Simulation summary

At the DFT-r2SCAN level, monoclinic Sr2PaCmO6 (P21/c) shows a density of 7.72 g/cm³, an energy above competing phases of -12 meV/atom and a cohesive energy of 6.62 eV/atom.
According to DFT-r2SCAN, orthorhombic magnesium hexafluorotitanate (MgTiF6) (Imma) has a density of 2.20 g/cm³ and a cohesive energy of 5.14 eV/atom.
According to DD-r2SCANH with spin-orbit coupling, TeOBr2Cl2 (P1) has an excess of the least direct gap over the band gap by DD-r2SCANH of 0.30 eV.
According to r2SCAN+rVV10, tetragonal Ni6MnV (P4/mmm) has a lead of the lowest order, collinear or not, over parallel spins of 0.0 meV per magnetic atom.
According to DFT-r2SCAN, W5Si3 (I4/mcm) has a magnetic moment of 0.00 μB/atom.
According to DFT-PBE, NaOH (P212121) has a shear modulus of 10 GPa and a Young's modulus of 26 GPa.
At the PBE linear response, Monte Carlo level, tetragonal Co4Mn2NbSi (P4/mmm) (transition: Curie) shows a Curie temperature by linear response of 907 K.
At the DFT-r2SCAN level, cubic GaNiPa (F-43m) shows a formation energy of -0.47 eV/atom.
At the DFT-r2SCAN level, HfRh3 (Pm-3m) shows a shear modulus of 126 GPa and a Young's modulus of 321 GPa.
According to DFT-r2SCAN, monoclinic Cs3Fe4P4O16 (Pm) has a formation energy of -2.16 eV/atom.
According to r2SCAN+rVV10, RbYS4 (P4/nbm) has a magnetic moment of 0.00 μB/atom.
At the DFT-PBE level, cubic Ca2PH (Fd-3m) shows a magnetic moment of 0.00 μB/atom.
At the DFT-r2SCAN level, KGdTe4 (P4/nbm) shows a volume of 34.8 Å³/atom. In experiments on it, the volume is 33.85 Å³/atom (diffraction).
According to DFT-r2SCAN, rhombohedral Sn3Ni4Sb3As6 (R3) (non-spin-polarized) has a formation energy of -0.18 eV/atom.
At the DFT-r2SCAN level, cubic CuBa2SbO6 (Fm-3m) shows a magnetic moment of 0.00 μB/atom.
According to DFT-r2SCAN, orthorhombic Ta2GdGe (Cmcm) has a shear modulus of 47 GPa and a Young's modulus of 124 GPa.
At the r2SCAN+rVV10 level, monoclinic MoBr2F (C2/m) shows a formation energy of -1.38 eV/atom.
At the DFT-HSE06 level, orthorhombic KCsO2 (Pmn21) shows a calculated least direct gap of 3.18 eV.
According to DFT-r2SCAN, hexagonal FeZrAs (P-62m) has a largest atomic moment of 2.32 μB, a magnetisation of 0.00 T, a size of the spin polarisation at Fermi level of 0.0 % and a lead of parallel spins over the best other order of -108 meV per magnetic atom.
At the DFT-r2SCAN level, KZr2AsTe2 (P63/mmc) shows a magnetic moment of 0.00 μB/atom.
At the DFT-PBE level, monoclinic AuCsBr4 (P21/c) shows a volume of 41.0 Å³/atom.
According to DFT-r2SCAN, Zr3Ir (I-42m) has a magnetic moment of 0.06 μB/atom.
At the DFT-r2SCAN level, rhombohedral ZrLu3BaN5 (R3m) shows a density of 9.49 g/cm³, an energy above competing phases of 102 meV/atom and a cohesive energy of 6.22 eV/atom.
According to DFT-r2SCAN, double perovskite TaLa2NaO6 has a volume of 13.9 Å³/atom.